- ordered GaTe₀.₅Se₀.₅ in #156: rev-vdW-DF2 Voigt–Reuss–Hill shear modulus 17.16 GPa, aggregate Young's modulus Y (VRH) 42.46 GPa, c11 77.34 GPa, c12 20.83 GPa, c13 10.86 GPa
- Ba₃Sr₃Pb₂SbGe₃ in #5: GAM volume 37.9 A^3/atom
- WAlO4 in Cm: PBEsol formation energy from the elements -2.45 eV atom⁻¹
- Au₂CdGeTe₄ in #38: PBEsol volume 31.0 A^3/atom
- Fe₅Ga₇ in #107, on the lattice of Fe5Sn7: r²SCAN average distance from each atom to its closest neighbor 2.622 angstrom, mean radius of the first coordination shell around the gallium site 2.886 angstrom
- BaPbSn₂O₆ in #25, -1.5% biaxial strain in the (010) plane: PBEsol energy difference ΔE with respect to the unstrained lattice 6.447 meV per atom, mean in-plane stress (negative in compression) -4.803 GPa
- TaIr₃ in #59: PET-OMat-S (machine-learned potential) volume 15.2 A^3/atom; vs expt.: TaIr3 (Pm-3m): volume = 14.67 Å³/atom (diffraction)
- ScSb₃Se₄Te₂ in #8, -1% uniaxial strain along [010]: HSE06+D3 computed direct gap Eg,dir 1.206 eV
- FePt₆Ni in #123, +1% biaxial strain in the (001) plane: r²SCAN (remark: doubtful) spin polarization ratio near the Fermi energy -20.32 %
- WMoSSe3 in P21/m, at 1 GPa: r2SCAN+D3(BJ) length of lattice vector a 5.640 angstrom, cell parameter along the b axis 3.259 angstrom, unit cell dimension c 12.73 angstrom, calculated density 7.789 g/cm3, average distance from each atom to its closest neighbor 2.459 angstrom, minimum distance from Mo to its nearest neighbors 2.408 angstrom
- HfSeCl2 in R3m: LDA formation energy from the elements -1.25 eV atom⁻¹
- wolframite-type nickel molybdate, -1% biaxial strain in the (001) plane: r²SCAN computed E_gap 1.18 eV; vs expt.: unstrained NiMoO4 (P2/c): band gap = 1.7 eV (polycrystal, 295 K, optical reflectance edge)
- UFe₂Si₂ in #139, +2.25% biaxial strain in the (001) plane, other dimensions held: LDA DOS near EF (about ±0.2 eV) 0.888 states/eV per atom, largest local spin magnetic moment μ_spin 0.000 μB
- CoRh₃Bi₄P₄ in #1, -3% biaxial strain in the (100) plane, other dimensions held: r²SCAN mean in-plane stress (negative in compression) -10.22 GPa
- C₄Si in #160, +2.4% uniaxial strain along [0001], other dimensions held: GFN1-xTB (tight binding) average electron effective mass 0.83 m_0
- ZrV₂SnSe₈ in #164, spins alternating (0001) planes: rev-vdW-DF2 volume 22.8 A^3/atom
- SrYAuSe₃ in #63: PET-OMAD-S (machine-learned potential) volume 24.4 A^3/atom
- WCo₇ in #225, -1% biaxial strain in the (001) plane: PBEsol+SOC DOS near EF (about ±0.2 eV) 1.065 states/eV per atom, largest local spin magnetic moment μ_spin 1.779 μB, maximum absolute local orbital moment 0.084 μB
- TlGaF₆ in #148, on the lattice of InGaF6: GW (G0W0 from r2SCAN) computed E_gap 6.08 eV
- C2H6Cl5SeTa in Cmc21, +3.38% shear strain between [001] and [100]: r²SCAN computed direct gap Eg,dir 2.532 eV
- InAl₅P₂Sb₄ in #8: r²SCAN hole effective mass (harmonic mean over directions) 0.213 m_0
- GaAsO₄ (gallium arsenate) in #14, on the lattice of ScAsO4: TASK hole effective mass (harmonic mean over directions) 1.537 m_0
- Zr4AgIn3 in P4/mmm: PBEsol DOS near EF (about ±0.2 eV) 0.653 states/eV per atom, Voigt–Reuss–Hill shear modulus 51.24 GPa, aggregate Young's modulus Y (VRH) 132.7 GPa, c11 161.7 GPa, c12 68.11 GPa, c13 89.83 GPa
- Cd4SeTeS2 in Amm2, +0.8% biaxial strain in the (100) plane: PET-OMat-S+D3(BJ) (machine-learned potential) energy difference ΔE with respect to the unstrained lattice 0.845 meV per atom, mean in-plane stress (negative in compression) 0.600 GPa
- tetragonal TiRh, -1% biaxial strain in the (001) plane: AM05 computed E_gap 0.00 eV; vs expt.: unstrained TiRh (phase not stated): band gap = 0 eV (a metal, no gap)
- KLiCrO₄ in #82, +2% biaxial strain in the (001) plane, other dimensions held: vdW-DF-C09 (remark: doubtful) average electron effective mass 5.63 m_0
- TeAsBr in C2/m: r2SCAN+D3(BJ) Voigt–Reuss–Hill shear modulus 9.60 GPa, aggregate Young's modulus Y (VRH) 25.48 GPa, Voigt-Reuss-Hill Poisson ratio ν_VRH 0.327
- ordered Mg₀.₂Cd₀.₈O in #87, -1% uniaxial strain along [100]: HSE06 computed direct gap Eg,dir 2.558 eV, energy difference ΔE with respect to the unstrained lattice 0.626 meV per atom, σ (uniaxial, tension positive) -1.500 GPa
- Pt2Sn3 in R-3c: PBEsol volume 22.6 A^3/atom; vs expt.: Pt2Sn3 (P63/mmc): volume = 21.08 Å³/atom (diffraction)
- Cr₂PtB₂ in #71: WC (remark: not the ground state; doubtful) DOS near EF (about ±0.2 eV) 0.749 states/eV per atom
- La3CuZrS7 in P63: r²SCAN hole effective mass (harmonic mean over directions) 1.562 m_0
- In₂Sc₃AlN₆ in #6: MACE-MPA-0+D3(BJ) (machine-learned potential) bulk modulus 207 GPa